Experimentally, Si0.5Ge0.5 (diamond-type random alloy, Fd-3m) has a highest zone-centre phonon of 490 cm⁻¹ (film, 300 K, Raman scattering). With r²SCAN, we obtain for wurtzite SiGe (remark: without LO-TO splitting) a highest Γ-point phonon frequency of 413 cm⁻¹.
With PET-OMAD-S (machine-learned potential), we obtain for Ge2MgS2Te (P3m1) a volume per atom of 21 Å³/atom.
Calculations on magnesium gallium selenide (P-42m) with PET-OMat-S (machine-learned potential) yield a GH of 20.35 GPa, a polycrystalline Young's modulus (Hill) of 51.77 GPa, a C11 of 58.83 GPa, a C12 of 38.72 GPa, a C13 of 24.28 GPa and a C33 of 52.63 GPa.
Calculations on Ca3In2O6 (I4/mmm) (at 6 GPa) with GGA-PBEsol yield a volume per atom of 14 Å³/atom.